compound; space group; system; theory; remark; result; expt.
orthorhombic ordered Sn0.5Ge0.5O2; No. 65; neutral O monovacancy (next to 1 Ge and 2 Sn), 24-atom supercell; HSE06; doubtful; computed largest gap near EF 2.418 eV; -
rhombohedral magnesium indium selenide; No. 166; sheet, thickness of 2 layers; HSEsol; -; computed bandgap energy 1.31 eV; -
potarite (PdHg); -; Al-for-Hg substitution, 1/16 substitution; PBE; -; DOS near EF (about ±0.4 eV) 0.309 states/eV per atom; -
monoclinic ordered In0.4Al0.6As; No. 8; neutral As monovacancy (next to 4 Al), 30-atom supercell; PBEsol+D3(BJ); doubtful: the moment doesn't fit the electron count, so bands are partly filled on this k-mesh; "computed largest gap near EF 0.260 eV; computed E_gap (HOMO-LUMO) 0.000 eV"; -
monoclinic Bi3SbSeTe5(010) surface; No. 8; 6.5 Å thick film; SevenNet-l3i5+D3(BJ) (machine-learned potential); doubtful: the cell's symmetry or starting geometry may have kept it from a lower structure; surface energy σ 0.48 J/m2; -
3R-tungsten(IV) sulfide; No. 160; -; PBE+D3(BJ); -; computed minimum direct band gap 1.927 eV; smallest direct gap 2.06 eV (3R, 77 K, A exciton transition energy, exciton binding not added)
trigonal molybdenum monophosphide; No. 156; neutral P monovacancy, 36-atom supercell, P-rich conditions; LDA; doubtful: it includes the strain energy of another functional's geometry; E_f 3.76 eV; -
cubic lithium niobium sulfide (Li3NbS4); No. 215; -; PET-MAD-S 1.6+D3(BJ) (machine-learned potential); -; mean atomic volume 26.7 Å^3/atom; -
monoclinic Ga3Al3AsP5; No. 8; -; GFN1-xTB (tight binding); -; mean atomic volume 22.0 Å^3/atom; -
hexagonal sodium tin nitride (NaSnN); No. 186; (11-20) facet, 5.0 Å thick film; r2SCAN+D3(BJ); doubtful: it includes the strain energy of another functional's geometry; surface energy σ 1.12 J/m2; -
rhombohedral ordered In0.5Ga0.5AlO3; No. 146; Sn-for-In substitution, 1/4 substitution; PBEsol; -; substitution energy E_sub 1.61 eV; -
hexagonal Cd-In compound CdIn3(0001) surface; No. 194; 10.8 Å thick film; PBE; doubtful; total DOS at the Fermi energy 0.449 states/eV per atom; -
monoclinic ordered Zn0.25Cd0.75Se0.5S0.25Te0.25; No. 6; -; r2SCAN; -; mean atomic volume 27.7 Å^3/atom; -
rhombohedral ordered Ge0.1Si0.9; No. 160; P-for-Si substitution (site 9 of 9), 1/36 substitution; PBE; doubtful: it includes the strain energy of another functional's geometry; substitution energy E_sub 0.22 eV; -
cadmium monoxide; -; (110) film, thickness ≈ 9 Å, Mg substituted for the outermost Cd; HSE06@PBE; -; computed minimum direct band gap 2.137 eV; -
monoclinic YScTaNbO8; No. 3; -; MACE-MPA-0 (machine-learned potential); -; bulk modulus 135 GPa; -
trigonal magnesium zinc telluride (MgZn2Te3); No. 156; (11-20) facet, 6.5 Å thick film; r2SCAN; -; IP 5.62 eV; -
tetragonal K2CdSiSe4; No. 82; Bi-for-Cd substitution, 1/4 substitution; PBE+D3(BJ); -; "total magnetic moment per cell 1 Bohr magnetons; largest atomic spin magnetic moment 0.860 Bohr magnetons"; -
cubic thorium scandium arsenide (Th3ScAs4); No. 221; -; PET-MAD-S 1.6 (machine-learned potential); -; bulk modulus 92 GPa; -
CdZn5Se6; P3m1; -; SevenNet-0 (machine-learned potential); -; "G_Hill 19.43 GPa; Young's modulus (Voigt–Reuss–Hill average) 52.07 GPa; elastic stiffness constant C11 80.13 GPa; elastic stiffness constant C12 43.85 GPa; elastic stiffness constant C13 35.42 GPa; elastic stiffness constant C33 98.69 GPa"; -
Mg2Zn3O5; R3m; Mn substituting for Zn (site 3 of 3), 16.7% Mn; PBEsol; -; "total magnetic moment per cell 4.938 Bohr magnetons; largest atomic spin magnetic moment 4.291 Bohr magnetons"; -
FeB-type titanium monosilicide(001) surface; -; 10.0 Å thick film; PBE; -; surface energy σ 2.41 J/m2; -
hexagonal calcium hydride chloride(11-20) surface; No. 194; 5.8 Å thick film; HSE06@PBE; -; computed bandgap energy 4.19 eV; -
orthorhombic HInO2(100) surface; No. 31; 4.9 Å thick film; PBEsol; -; surface energy σ 1.37 J/m2; -
WVO4; Cmmm; (010) surface, 6.9 Å film; PBE; -; surface energy σ 0.69 J/m2; -
tetragonal Tl2CdGeTe4(100) surface; No. 121; 8.3 Å thick film; r2SCAN; -; "mean distance to the closest neighbouring atom 2.845 Å; film thickness measured between the outermost atomic centers 7.239 Å; shortest interatomic contact 2.589 Å"; -
fcc palladium(001) surface; -; 13.6 Å thick film; PBEsol; -; DOS near EF (about ±0.2 eV) 2.160 states/eV per atom; -
HfZrO4; P21/c; -; LDA; -; mean atomic volume 12.3 Å^3/atom; -
hexagonal tungsten mononitride(10-10) surface; No. 194; 4.9 Å thick film; PBEsol; -; DOS near EF (about ±0.4 eV) 0.453 states/eV per atom; -
orthorhombic argentic fluoride; -; -; r2SCAN+rVV10; -; computed bandgap energy 0.00 eV; band gap 2.2 eV (alpha-AgF2, ceramic, spectroscopic ellipsometry)
ZrNiAl-type YPdAl; -; -; PBE; -; mean atomic volume 20.1 Å^3/atom; -
orthorhombic titanium platinum silicide (TiPtSi2); No. 31; -; PBE; -; DOS near EF (about ±0.2 eV) 0.426 states/eV per atom; -